Simulation summary

PBEsol predicts that cubic Li-Au-Pb-Al compound LiAuPbAl in F-43m, cubic has a density of states within about 0.2 eV of the Fermi level of 0.420 states/eV per atom and a mean Fermi velocity of 9.093 10⁵ m/s.

PBEsol predicts that CdHgTe2 in P3m1 (at 2 GPa) has a volume of 33 Å³/atom.

rVV10 predicts that hexagonal GaInSSe in P-6m2, hexagonal has a hole mass (harmonic mean over directions) of 0.119 m_e, a shear modulus (Hill average) of 15.95 GPa, a Young's modulus (Hill average) of 40.82 GPa, an elastic constant C11 of 77.24 GPa and an elastic constant C12 of 23.99 GPa.

r2SCAN gives tetragonal cadmium indium gallium selenide CdInGaSe4 in I-4, tetragonal a hole mass (harmonic mean over directions) of 0.344 m_e.

PBEsol gives alpha-quartz-type carbon dioxide (remark: without LO-TO splitting) a highest zone-center phonon of 1177 cm-1. As measured, CO2 (alpha-CO2 (cubic), Pa-3) has a highest zone-centre phonon of 2344 cm⁻¹ (film, 65 K, infrared transmission spectroscopy).

MACE-MPA-0 (machine-learned potential) gives InGaAl6N8 in C2/m a shear modulus (Hill average) of 154.6 GPa, a Young's modulus (Hill average) of 381.9 GPa, a Poisson's ratio (Hill average) of 0.235, a longitudinal speed of sound in a polycrystal of 9.320 km/s, a transverse speed of sound in a polycrystal of 5.484 km/s and an elastic Debye temperature of 861.8 K.

WC gives cubic potassium arsenide KAs2 in Fd-3m, cubic a volume of 23 Å³/atom.

PBE gives Zr2Nb3N5 in R-3m (remark: doubtful) a density of states within about 0.2 eV of the Fermi level of 0.467 states/eV per atom.